Sc2TeSe3 in P1, -4.5% biaxial strain in the (010) plane
functional: r²SCAN+SOC
calculated smallest direct gap: 0.520 eV

alumina in No. 160
functional: WC
calculated smallest direct gap: 3.974 eV
experiment: Al2O3 (R-3c): band gap 8.8 eV

silicon carbide in No. 156
functional: HSE
calculated smallest direct gap: 3.860 eV
experiment: SiC (cubic, F-43m): smallest direct gap 6.0 eV (300 K)

Hg1 Mg4 O5 in No. 12
functional: AM05
calculated smallest direct gap: 2.167 eV

CsZnSb in P-6m2
functional: rMGGAC
calculated smallest direct gap: 1.589 eV

NaRbTeSe in P3m1
functional: N12-SX
calculated smallest direct gap: 1.811 eV
harmonic mean of the directional hole effective masses: 1.070 m_e

Ag1 Cu1 Fr2 S4 Ti1 in No. 21, ε_[010] = -1%, uniaxial
functional: HSE
calculated smallest direct gap: 3.183 eV

Al2 P1 Sb1 in No. 26, (001)-plane biaxial strain: +1%, cell clamped out of plane
functional: HSE
calculated smallest direct gap: 1.442 eV